DFT results

With r2SCAN, we obtain for C6FeK2N6Ni in No. 225 (remark: the magnetic order is undecided) a largest atomic moment of 1.68 μB, a magnetisation of 0.09 T and a lead of parallel spins over the best other order of 0.0 meV per magnetic atom.
Calculations on H4Li5N3 in No. 1 with PBE yield a volume of 8.2 Å³ per atom.
With PBE, we obtain for IrRhTi6 in No. 10 (NSP calculation) a bulk modulus of 154 GPa.
Experimentally, BaIn2P2 (P21/m) has a volume of 26.92 Å³/atom (90 K, diffraction). With r2SCAN, we obtain for BaIn2P2 in P63/mmc a volume of 28.1 Å³ per atom.
With r2SCAN, we obtain for Li3N3Np in No. 221 a volume of 11.5 Å³ per atom.
Calculations on CrMoP2 in No. 194 with r2SCAN yield a magnetic moment of 0.00 μB per atom.
With r2SCAN+U, we obtain for F4FeLi in No. 109 a formation energy of -2.82 eV per atom.
Calculations on NaF·3H2O in No. 8 with r2SCAN+rVV10 yield a density of 1.82 g/cm³ and a cohesive energy of 3.62 eV/atom.